Computed values

Formula, Symmetry, Case, observed, Functional, Theoretical lowest direct bandgap [eV]
zinc-blende ZnSe, F-43m, -, "band gap = 2.67 eV (300 K, direct)", AM05+U, 1.891
rutile germanium dioxide, -, at 1.5 gigapascals, "GeO2 (rutile, P42/mnm) at ambient pressure: band gap = 4.68 eV (10 K, optical absorption)", HSE06@PBE, 3.491
cubic potassium calcium fluoride, -, -, KCaF3 (Pnma): band gap = 10.86 eV, HSE06, 8.495
zinc-blende aluminum phosphide, F-43m, +1.6% [001] uniaxial strain, "unstrained AlP (cubic, F-43m): smallest direct gap = 3.6 eV (4.2 K, at Γ point)", GW (G₀W₀@PBE), 4.129
HfSiC2, R3m, -1.2% biaxial strain in the (0001) plane, -, r²SCAN, 1.542
fluorite-type strontium chloride, Fm-3m, at 1.5 gigapascals, SrCl2 (Fm-3m) at ambient pressure: band gap = 7.5 eV, HSE06@PBE, 6.817
RbYS₂, R-3m, -, -, PBEsol, 2.830
antifluorite lithium sulfide, Fm-3m, at 15 gigapascals, -, HSE06@PBE, 6.255
cubic barium fluoride, Fm-3m, +2.4% [001] uniaxial strain, "unstrained BaF2 (fluorite, Fm-3m): smallest direct gap = 11.0 eV (single crystal, Γ15-Γ1 interband transition, above exciton peak, reflection spectra)", B3LYP, 9.120
anatase titanium dioxide, -, -, "smallest direct gap = 3.98 eV (anatase, experiment quoted from earlier work)", HSE03, 3.724
cubic indium phosphide, F-43m, at 1 gigapascals, InP (F-43m) at ambient pressure: band gap = 1.35 eV (300 K), GW (G₀W₀@PBE), 1.290
zinc silicon nitride, P3m1, at 4.5 gigapascals, -, GW (G₀W₀@PBE), 2.128
α-quartz SiO2, P3121, "+2% biaxial strain in the (0001) plane, other dimensions held", "unstrained SiO2 (P42/mnm): optical gap = 8.75 eV (single crystal, 290 K, optical absorption threshold)", mBJ, 8.604
antifluorite Li2Se, Fm-3m, "+2% biaxial strain in the (111) plane, other dimensions held", -, PBE0, 4.893
cubic strontium fluoride, -, -1.2% biaxial strain parallel to (001), -, PBE, 6.837
B3As2Bi, P3m1, -, -, GW (G₀W₀@PBE), 1.364
zinc oxide, F-43m, +2% [001] uniaxial strain, "unstrained ZnO (zinc blende, F-43m): band gap = 3.27 eV", GW (G₀W₀@PBE), 1.776
NaCl-type barium selenide, -, -, "smallest direct gap = 3.66 eV (NaCl type, single crystal, 2 K, direct gap at X point)", GW (G₀W₀@LDA), 3.123
TiSiC₂, R3m, +2% biaxial strain parallel to (0001), -, PBEsol, 1.419
2H-aluminum nitride, -, -0.5% biaxial strain parallel to (0001), unstrained AlN (P63mc): band gap = 6.19 eV (7 K), PBEsol, 4.178
2H-SiGe, -, -0.8% biaxial strain parallel to (0001), -, GLLB-SC, 1.040
zinc-blende ZnS, -, shear strain of +4.5% between the [001] and [110] directions, "unstrained ZnS (sphalerite, F-43m): band gap = 3.6 eV (at Γ)", GW (G₀W₀@PBE), 3.225
KLiSe, P4/nmm, +0.75% biaxial strain in the (110) plane, -, HSE06, 3.629
vacancy-ordered double perovskite cesium hexachlorotitanate, -, +1.6% biaxial strain parallel to (001), -, PW91, 2.241